## monoclinic K3Ta2AsSe11 (Cc)
RPBE results
remark: it relaxed far from the starting structure
lattice constant a: 15.713 Å
lattice constant b: 14.144 Å
lattice constant c: 10.499 Å
cell angle β: 97.94 degrees

## cubic Ru2TiSi (Fm-3m)
vdW-DF3-opt2 results
lattice constant a: 5.967 Å
observed: a = 5.96 Å (L2_1, powder, XRD Rietveld refinement)

## tetragonal Na2Ti2As2O (I4/mmm)
LAK results
lattice constant a: 4.101 Å
lattice constant c: 15.182 Å
observed: a = 4.07, c = 15.288 Å

## LiSrAlF6 (P-31c)
PBE+D3 results
lattice constant a: 5.111 Å
lattice constant c: 10.283 Å
observed: a = 5.084, c = 10.21 Å (LiCaAlF6 type)

## cubic CeB6 (cerium hexaboride) (Pm-3m)
GGA-PBE results
lattice constant a: 4.118 Å
observed: a = 4.142 Å (polycrystal)

## double perovskite caesium sodium bismuth chloride
HSEsol results
lattice constant a: 10.812 Å
observed: a = 10.843 Å (298 K, diffraction)

## fcc metallic silver
r2SCAN+D4 results
lattice constant a: 4.084 Å
observed: a = 4.085 Å

## zincblende zinc monosulfide
LAK results
lattice constant a: 5.455 Å
observed: a = 5.409 Å (sphalerite, 298 K)

## CuHg(SeO3)2 (P21/c)
BEEF-vdW results
lattice constant a: 7.708 Å
lattice constant b: 11.163 Å
lattice constant c: 7.649 Å
cell angle β: 94.97 degrees

## Co3Al2Si3O12 garnet
B3LYP results
lattice constant a: 11.542 Å
observed: a = 11.459 Å (diffraction)

## cubic CeOs4P12 (Im-3)
r2SCANh results
lattice constant a: 8.068 Å
observed: a = 8.075 Å (skutterudite)

## orthorhombic lanthanum gallium oxide (Pnma)
RPBE results
lattice constant a: 5.653 Å
lattice constant b: 7.955 Å
lattice constant c: 5.599 Å
observed: a = 5.492 Å (295 K, diffraction, on the paper's own axes)

## tetragonal Nb5Ga3 (I4/mcm)
LDA results
lattice constant a: 10.170 Å
lattice constant c: 4.976 Å
observed: a = 10.301, c = 5.06 Å (diffraction)

## monoclinic ErCl3 (erbium trichloride) (C2/m)
rev-vdW-DF2 results
lattice constant a: 6.760 Å
lattice constant b: 11.666 Å
lattice constant c: 6.356 Å
cell angle β: 110.71 degrees

## rock-salt RbI (Fm-3m)
r2SCANh results
lattice constant a: 7.400 Å
observed: a = 7.34 Å (rock-salt, 298 K, powder X-ray diffraction)

## orthorhombic Bi2Ga4O9 (Pbam)
LAK results
lattice constant a: 8.051 Å
lattice constant b: 8.415 Å
lattice constant c: 5.964 Å
observed: a = 7.46, b = 8.058, c = 5.747 Å (293 K, diffraction, on the paper's own axes)

## Fe2TiO4 (Imma)
revPBE+D3 results
remark: D3 may have made this false
lattice constant a: 5.810 Å
lattice constant b: 5.988 Å
lattice constant c: 8.533 Å

## Magnéli phase V5O9
r2SCAN0 results
lattice constant a: 5.478 Å
lattice constant b: 6.908 Å
lattice constant c: 8.387 Å
cell angle α: 70.83 degrees
cell angle β: 74.58 degrees
cell angle γ: 72.23 degrees
observed: a = 5.47 Å (four-circle X-ray diffraction, on the paper's own axes)

## spinel mercury thioindate
MS2 results
lattice constant a: 10.929 Å
observed: a = 10.812 Å

## orthorhombic CsSc(SeO3)2 (Pnma)
optB88-vdW results
lattice constant a: 17.544 Å
lattice constant b: 5.670 Å
lattice constant c: 6.886 Å
observed: a = 17.48, b = 5.604, c = 6.992 Å (298 K, diffraction, on the paper's own axes)

## cubic GdPd3 (Pm-3m)
HSE results
lattice constant a: 4.121 Å
observed: a = 4.092 Å (cubic AuCu3 type, 300 K, powder X-ray diffraction)

## AuI (P42/ncm)
optB86b-vdW results
lattice constant a: 4.261 Å
lattice constant c: 14.075 Å
observed: a = 4.36 Å (AuI type, tetragonal)

## Sm2O3 (C2/m)
HSE results
lattice constant a: 14.260 Å
lattice constant b: 3.604 Å
lattice constant c: 8.848 Å
cell angle β: 100.12 degrees
observed: a = 14.16, b = 3.621, c = 8.84 Å (powder X-ray diffraction, on the paper's own axes)

## spinel cadmium thiochromite
BLYP results
lattice constant a: 10.503 Å
observed: a = 10.21 Å (spinel)